First-principles data

## In3GaP2As2 in P-4m2
DD-RSH-CAM results
computed largest eigenvalue gap in the neighborhood of the Fermi level: 0.929 eV
computed gap between the highest occupied and lowest unoccupied levels: 0.929 eV

## Cs3RhF6 in R-3, neutral fluorine-site vacancy, 30 atoms per supercell
HSE06 hybrid DFT results
computed largest eigenvalue gap in the neighborhood of the Fermi level: 3.328 eV
computed gap between the highest occupied and lowest unoccupied levels: 3.328 eV
total spin magnetic moment of the cell: 1 μB
largest local magnetic moment (spin contribution): 0.782 μB

## K3NiO2 in P41212, Ag substituting for Ni, 1 in 4
AM05 results
remark: doubtful
computed largest eigenvalue gap in the neighborhood of the Fermi level: 0.818 eV

## HgZn2S2Se in P3m1, Mg substituting for Hg, 1 in 4
TASK results
computed largest eigenvalue gap in the neighborhood of the Fermi level: 2.166 eV
computed gap between the highest occupied and lowest unoccupied levels: 2.166 eV

## hexagonal ZnTe in P63mc, palladium incorporated on the zinc sublattice, sublattice concentration 1/18
HSE06 hybrid DFT results
computed largest eigenvalue gap in the neighborhood of the Fermi level: 1.602 eV
computed gap between the highest occupied and lowest unoccupied levels: 0.000 eV
measured: ZnTe (P63mc): band gap 2.3 eV (nanostructure, micro-photoluminescence of single nanowires at room temperature)

## CdZn5S6 in R3, bromine incorporated on the sulfur sublattice (site 4 of 4), sublattice concentration 1/12
DFT-LDA results
computed largest eigenvalue gap in the neighborhood of the Fermi level: 1.516 eV
computed gap between the highest occupied and lowest unoccupied levels: 0.000 eV

## Li2SrAsH in Cmcm, neutral lithium self-interstitial, 40 atoms per supercell
BLYP results
computed largest eigenvalue gap in the neighborhood of the Fermi level: 1.347 eV
computed gap between the highest occupied and lowest unoccupied levels: 0.000 eV

## Cu2ZnSiS4 in Pc
HISS results
computed largest eigenvalue gap in the neighborhood of the Fermi level: 3.675 eV
computed gap between the highest occupied and lowest unoccupied levels: 3.675 eV
measured: Cu2ZnSiS4 (α, orthorhombic): band gap 3.04 eV

## FeAlF6 in P-31c, neutral Fe vacancy, 48-atom cell
DD-RSH-CAM results
remark: doubtful
computed largest eigenvalue gap in the neighborhood of the Fermi level: 5.401 eV

## Pb4SeTe3 in C2/m, neutral Te vacancy (site 1 of 3), 48-atom cell
HSE06 hybrid DFT results
remark: doubtful
computed largest eigenvalue gap in the neighborhood of the Fermi level: 0.363 eV

## W2S3Se in Pc, neutral tungsten self-interstitial, 48 atoms per supercell
HSE06+D3(BJ) results
remark: doubtful
computed largest eigenvalue gap in the neighborhood of the Fermi level: 0.658 eV

## WO3 in Pm-3m, Au substituting for W, 1 in 8
MS-B86bl results
computed largest eigenvalue gap in the neighborhood of the Fermi level: 0.388 eV
computed gap between the highest occupied and lowest unoccupied levels: 0.000 eV
measured: undoped WO3 (P21/c): band gap 2.6 eV (bulk)